33R-silicon carbide by DFT-LDA -> mean atomic volume 10.2 Å^3/atom; vs experiment: SiC (P3m1): volume 10.34 Å³/atom (diffraction)
MgZnO2 (P-1) by GGA-PBE -> crystal density 5.106 g/cm^3, average distance from each atom to its closest neighbor 2.132 angstrom, lattice parameter a 5.262 angstrom, cell length b 6.065 angstrom, c 6.071 angstrom
MnZnO3 (#155), under biaxial strain of -1.5% in the (0001) plane by GGA-PBEsol -> lattice parameter a 4.924 angstrom, c 13.44 angstrom, crystal density 5.942 g/cm^3, average distance from each atom to its closest neighbor 1.901 angstrom, min. Zn–1NN distance 1.961 angstrom, maximum first-shell bond length around zinc 2.192 angstrom
TiNb3Al2C2 (#164), under biaxial strain of +1% in the (0001) plane by PET-OMAD-S (machine-learned potential) -> mean atomic volume 14.3 Å^3/atom
LiPb2C4 (#38) by GGA-PBEsol (remark: doubtful: it includes the strain energy of another functional's geometry) -> formation energy per atom 0.75 eV atom⁻¹
α-cobalt (#194), under biaxial strain of -1.6% in the (0001) plane by WC -> near-Fermi-level density of states (DOS, window half-width ≈ 0.2 eV) 0.834 states/eV per atom, spin polarization near EF -63.73 %, highest spin moment of any atom 1.583 μ_B; vs experiment: unstrained Co (P63/mmc): ordered moment 1.71 μB (powder, for Co)
BiSb3Te6 (#6), -3% [010] uniaxial strain, lateral dimensions fixed by PBE+D3(BJ) -> calculated band-gap energy 0.00 eV; vs experiment: unstrained BiSb3Te6 (alloy, R-3m): band gap 0.17 eV (FTIR absorption edge)
Gd6Ag23Ge (#225) by PBE+U -> highest spin moment of any atom 6.970 μ_B
α-silicon nitride (#159) by PET-OMat-S (machine-learned potential) -> mean atomic volume 10.7 Å^3/atom; vs experiment: volume 10.49 Å³/atom (diffraction)
zinc(II) selenide (#129) by DFT-LDA (remark: doubtful: it includes the strain energy of another functional's geometry) -> energy relative to wurtzite 172.6 meV atom⁻¹
In2AlN3 (#44) by GGA-PBEsol -> mean atomic volume 13.6 Å^3/atom
TiW (#221), uniaxial strain ε = -1.2% along [111] by EAM (force field) -> lowest zone-centre optic mode frequency (negative when imaginary) 248.3 1/cm
SnZnO2 (C2/m) by MACE-MPA-0 (machine-learned potential) -> formation energy per atom -1.19 eV atom⁻¹
NbSnTe4 (#156), under biaxial strain of -0.75% in the (0001) plane by rVV10 -> near-Fermi-level density of states (DOS, window half-width ≈ 0.2 eV) 0.884 states/eV per atom, total energy per atom referenced to zero strain 0.739 meV atom⁻¹, mean in-plane stress σ∥ (positive = tensile) -0.525 GPa
VWO5 (#31), under biaxial strain of -1.2% in the (001) plane by DFT-LDA -> magnetization M 0.12 μ_B/atom
WMn (Cmmm) by DFT-LDA -> N(EF) 0.938 states/eV per atom, mean magnitude of the group velocity on the Fermi surface 4.266 10⁵ m/s, spin polarization near EF 39.66 %, highest spin moment of any atom 1.329 μ_B
CoNiSi4 (#123), under biaxial strain of +2% in the (001) plane by PET-MAD-S 1.6 (machine-learned potential) (remark: without LO-TO splitting) -> ω_max(Γ) 432 1/cm
In3GaTeSe3 (#8), uniaxial strain ε = -1% along [001] by DFT-LDA (remark: doubtful: the gap is so narrow that the bands may be inverted) -> directionally averaged hole effective mass (harmonic mean) 0.084 m_0
Mg2SiGeO6 (#146), under biaxial strain of +1.5% in the (0001) plane by DFT-LDA -> total energy per atom referenced to zero strain 6.131 meV atom⁻¹, mean in-plane stress σ∥ (positive = tensile) 7.483 GPa
rock-salt InN (Fm-3m) by GGA-PBEsol (remark: without LO-TO splitting) -> ω_max(Γ) 278 1/cm; vs experiment: InN (F-43m): highest zone-centre phonon 457 cm⁻¹ (film, Raman scattering)
Sr2HfSnO6 (#123) by HSE06@PBE -> calculated Eg^dir 4.864 eV
CdZnW2O8 (#3), uniaxial strain ε = -0.8% along [001] by GGA-PBE -> total energy per atom referenced to zero strain 0.380 meV atom⁻¹, uniaxial tensile stress (negative in compression) -1.208 GPa
PdPtSi2 (#11) by GGA-PBEsol (remark: doubtful: the k-mesh, or the interpolation on it, may be too coarse) -> near-Fermi-level density of states (DOS, window half-width ≈ 0.2 eV) 0.235 states/eV per atom
SrCaHf2O6 (#123) by SevenNet-0 (machine-learned potential) -> elastic modulus C44 67.69 GPa, isotropic Poisson ratio (VRH) 0.272, longitudinal acoustic velocity (polycrystalline average) 6.464 km/s, polycrystalline transverse sound velocity 3.620 km/s, elastic Debye temperature θD 497.5 K
SiGe2N4 (#122), (001)-plane biaxial strain: -1.5%, cell clamped out of plane by HSE06@PBE -> calculated Eg^dir 4.594 eV
GeTi2O6 (C222) by r2SCAN meta-GGA -> calculated band-gap energy 4.22 eV
Ga4PAs3 (R3m), +1% biaxial strain in the (0001) plane, other dimensions held by PBE0 -> calculated Eg^dir 1.688 eV; vs experiment: Ga4PAs3 (alloy, F-43m): band gap 1.72 eV (film, photoluminescence)
Cd5HgSe6 (#164), 1 GPa by GGA-PBEsol -> mean atomic volume 22.1 Å^3/atom
CuAg2Sn (#225) by revTPSS -> mean atomic volume 16.9 Å^3/atom
KLaSn2O6 (#123) by PBE0@PBE -> calculated band-gap energy 3.88 eV
Fe2CoPd5 (#123), under biaxial strain of -1.5% in the (100) plane by PET-OMat-S (machine-learned potential) -> total energy per atom referenced to zero strain 6.002 meV atom⁻¹, mean in-plane stress σ∥ (positive = tensile) -4.523 GPa
In8Se5S3 (#6) by PET-OMat-S+D3(BJ) (machine-learned potential) -> bulk elastic modulus 28 GPa